Calculated properties

monoclinic Ba₂V₄Te₃O₁₈ in C2/c
functional: rVV10
volume: 15 Å³ per atom
experimental value: volume 15.09 Å³/atom (293 K, diffraction)

orthorhombic La₂ZrS₅ (lanthanum zirconium sulfide) in Pnma
functional: RPBE
volume: 23 Å³ per atom
experimental value: volume 21.71 Å³/atom (100 K, diffraction)

cubic Ag₂MoO₄
functional: PBE0
volume: 15 Å³ per atom
experimental value: volume 14.45 Å³/atom (298 K, diffraction)

zinc-blende AlAs
functional: GGA-PBE
volume: 24 Å³ per atom
experimental value: volume 22.67 Å³/atom (diffraction)

tetragonal EuIr₂Si₂ (europium iridium silicide) in I4/mmm
functional: B3LYP
volume: 18 Å³ per atom
experimental value: volume 16.78 Å³/atom (diffraction)

Rh2VSn in I4/mmm
functional: r2SCAN+D3
volume: 15 Å³ per atom
experimental value: volume 15.04 Å³/atom (diffraction)

orthorhombic Ag₂GeS₃ in Cmc2₁
functional: AM05
volume: 22 Å³ per atom
experimental value: volume 22.06 Å³/atom (diffraction)

monoclinic CoPS₃ in C2/m
functional: r2SCAN+rVV10
volume: 19 Å³ per atom